Simulation summary

anatase TiO2 (I41/amd), at 9 GPa by GW (G0W0@PBE) => calculated smallest direct gap 4.013 eV; vs experiment: TiO2 (anatase, I41/amd) at ambient pressure: smallest direct gap 3.5 eV
rhombohedral MgInAlO4 (R3m), +2% uniaxial strain along [1-100], other dimensions held by PBE => calculated smallest direct gap 2.559 eV
hexagonal ordered YIn0.5Ga0.5S3 (P-6m2) by HSE06 => calculated smallest direct gap 1.320 eV
ilmenite CdSnO3 by HSE06@PBE => calculated smallest direct gap 2.817 eV; vs experiment: band gap 3.07 eV (ilmenite)
Sb2Te3, atomically thin sheet by r2SCAN => calculated smallest direct gap 1.051 eV
A-type Y2O3, +1.5% shear strain between [11-20] and [0001] by HSE06@PBE => calculated smallest direct gap 6.356 eV; vs experiment: unstrained Y2O3 (Ia-3): band gap 5.5 eV
trigonal ScBN2 (P3m1) by GW (G0W0@PBE) => calculated smallest direct gap 3.043 eV
SnSb2Te4, atomically thin sheet by PBE => calculated smallest direct gap 0.835 eV
BaCaHfZrO6 (Pmmm) by GW (G0W0@PBE) => calculated smallest direct gap 5.130 eV
orthorhombic YAlO3 (Imma), +0.75% uniaxial strain along [001] by HSE06@PBE => calculated smallest direct gap 6.234 eV
monoclinic GaAl2BAs4 (Cm), +0.8% uniaxial strain along [100] by HSE06@PBE => calculated smallest direct gap 0.929 eV
monoclinic MgGeO3 (C2/m), +2% biaxial strain in the (001) plane by PBEsol => calculated smallest direct gap 2.694 eV; vs experiment: unstrained MgGeO3 (Pbca): optical gap 5.68 eV (polycrystal, 295 K, diffuse reflectance)
tetragonal NaAlTe2 (I4/mcm) by HSEsol => calculated smallest direct gap 1.957 eV
rhombohedral MgSiN2 (R3m), +1.5% biaxial strain in the (0001) plane by HSE06@PBE => calculated smallest direct gap 2.660 eV; vs experiment: MgSiN2 (Pna21): smallest direct gap 6.35 eV (film, optical transmittance)
tetragonal ScBiO2Te (I4mm) by PW91 => calculated smallest direct gap 1.484 eV
cubic ordered Ba0.5Sr0.5HfO3 (Fm-3m), +0.5% biaxial strain in the (111) plane by PBEsol => calculated smallest direct gap 3.447 eV